Computed values

monoclinic HfHgCu₂S₃Se (space group Cm, No. 8) / DFT-r2SCAN / formation energy -0.73 eV/atom
monoclinic tin(IV) selenide (space group P2₁/c, No. 14) / r²SCAN+rVV10 / theoretical smallest direct gap 1.732 eV [observed: SnSe2 (P-3m1): smallest direct gap = 1.62 eV (optical measurement)]
tetragonal BiNdSbO₄Cl (space group I4/mmm, No. 139) / DFT-PBEsol / volume 16.2 Å³/atom
CaNiCl6 (space group R-3) / DFT-HSE06 / formation energy -1.11 eV/atom
trigonal Cu₂UP₂ (space group P3̄m1, No. 164), (101̄0) in-plane biaxial strain of +2.25% / DFT-PBEsol (remark: doubtful) / density of states within about 0.2 eV of the Fermi level 0.874 states/eV per atom / largest spin moment on one atom 1.741 μB / energy relative to the unstrained cell 12.12 meV/atom [observed: unstrained Cu2UP2 (P-3m1): ordered moment = 2 μB (for U)]
InGa6As7 (space group R3m), -0.8% biaxial strain in the (0001) plane / DFT-HSE06 / lattice constant a 4.022 Å / lattice constant c 69.90 Å / density 5.381 g/cm³ / mean distance to the nearest neighbour 2.463 Å / shortest distance from As to its first shell of neighbours 2.444 Å / longest distance from As to its first shell of neighbours 2.630 Å
cubic CdIr₂Sc (space group Fm3̄m, No. 225) / PET-MAD-S 1.6 (machine-learned potential) / volume 16.5 Å³/atom
monoclinic AlScY₂N₄ (space group C2/m, No. 12), uniaxially strained by -1% along [010] / DFT-PBEsol / longest distance from Y to its first shell of neighbours 2.378 Å / mean transverse strain 0.281 %
tetragonal CoRbC₄O₄ (space group I4̄, No. 82) / DFT-r2SCAN / volume 17.3 Å³/atom [observed: CoRbC4O4 (C2/c): volume = 19.09 Å³/atom (diffraction)]
rhombohedral magnesia (space group R3m, No. 160) / DFT-HSE06 / theoretical smallest direct gap 5.248 eV [observed: MgO (Fm-3m): band gap = 7.8 eV (direct)]
Cu3Au-type Pt₃V / DFT-r2SCAN / volume 14.8 Å³/atom [observed: volume = 14.49 Å³/atom (diffraction)]
Co3Ni4 (space group C2/m) / DFT-PBEsol / formation energy 0.00 eV/atom